Calculated properties

Na2Mg(SO3)2·2H2O (P-1, No. 2)
functional: HSE06 hybrid DFT
calculated least direct gap: 6.66 eV

RbSr2Nb3O10 (P4/mmm)
functional: DD-RSH-CAM with spin-orbit coupling
calculated band gap: 4.17 eV

Ni2ZrGe (10-12) surface (P63/mmc, No. 194)
functional: r2SCAN meta-GGA
adsorption energy of H by r2SCAN: -0.883 eV
adsorption energy of CO by r2SCAN: -2.32 eV
adsorption energy of H less that of CO by r2SCAN: 1.44 eV

Si2BP (Pca21)
functional: HSE06 hybrid DFT
calculated band gap: 0.42 eV

HgSnS3 (P21/m, No. 11), neutral Hg monovacancy
functional: r2SCAN meta-GGA
change of the net moment by a vacancy: 0.00 μB

Sr3TeO6 (P21/c, No. 14)
functional: r2SCAN meta-GGA
electronic permittivity by r2SCAN: 3.40

cubic Mg2Ge
functional: HSE06 with spin-orbit coupling where it matters, at 300 K
density-of-states mass of the holes in HSE06: 0.78 mₑ

Hg2CdZnS4 (I-42m)
functional: HSE06 with spin-orbit coupling where it matters, at 300 K
density-of-states mass of the holes in HSE06: 1.36 mₑ

BaLaAlO4 (120) surface (P212121, No. 19)
functional: r2SCAN meta-GGA
ionization potential: 5.36 eV

CuPdAsSe2 (P21/c, No. 14)
functional: r²SCANh
volume: 21.9 Å³/atom

double perovskite Ba2GdNbO6 (I4/m, No. 87)
functional: r2SCAN meta-GGA
formation energy: -3.35 eV/atom

HgAl4P4Se (R3m)
functional: HSE06 hybrid DFT
calculated band gap: 1.80 eV

ZrS5 (Cmcm, No. 63)
functional: rev-vdW-DF2
formation energy: -0.76 eV/atom

SrCu2GeSe4 (Ama2, No. 40)
functional: DD-r²SCANH with spin-orbit coupling
calculated band gap: 1.68 eV

Li2Cr3TiO8 (R-3m, No. 166)
functional: r²SCAN+U
bulk modulus: 144 GPa

Ni2SiO4 olivine
functional: r2SCAN meta-GGA
largest atomic moment: 1.67 μB
magnetisation: 0.00 T
lead of parallel spins over the best other order: -7 meV per magnetic atom
observed: ordered moment = 2.03 μB (for Ni, 2 K, neutron powder diffraction)

ZnInAsTe (Pmn21, No. 31)
functional: HSE06 hybrid DFT
magnetic moment: 0.00 μB/atom

Ni47AuGe16 (I4/mmm, No. 139)
functional: r2SCAN meta-GGA
formation energy: -0.23 eV/atom

russellite Bi2WO6 (111) surface
functional: r2SCAN meta-GGA
surface energy: 0.67 J/m2

SmCoSi2 (Cmcm), (110) surface
functional: r2SCAN meta-GGA
remark: on (110), with the saddle 0.21 eV below the gas
barrier to splitting gaseous NH3 in r2SCAN: 0.00 eV

Tb(SO3)F (P21/m, No. 11)
functional: r2SCAN meta-GGA
bulk modulus: 70 GPa

Ba8MnNb7O28 (Cm, No. 8)
functional: HSE06 hybrid DFT
calculated band gap: 3.57 eV

K2O2 (Cmce, No. 64), start: r²SCAN
functional: GW (G0W0@r²SCAN)
calculated band gap: 5.41 eV

HfTi2P (Cmcm, No. 63)
functional: r2SCAN meta-GGA
shear modulus: 87 GPa
Young's modulus: 218 GPa